Experiment gives IrGe (Pnma) a volume of 15.37 Å³/atom (diffraction). At the r2SCAN+D3(BJ) level, IrGe (Pnma) shows a volume of 15.4 Å³/atom.

At the N12 level, the (100) facet of FeNb2 (I4/mmm) (4.7 Å thick layer) (remark: doubtful: it includes the strain energy of another functional's geometry) shows a surface energy of 2.74 J/m2.

According to DFT-PBEsol, the (100) facet of Mo5W7 (C2/m) (6.7 Å thick layer) has a work function of 4.82 eV.

At the EAM (force field) level, Cu9Ag (C2/m) shows a lowest optical phonon at the zone centre (negative if imaginary) of 77.49 cm⁻¹.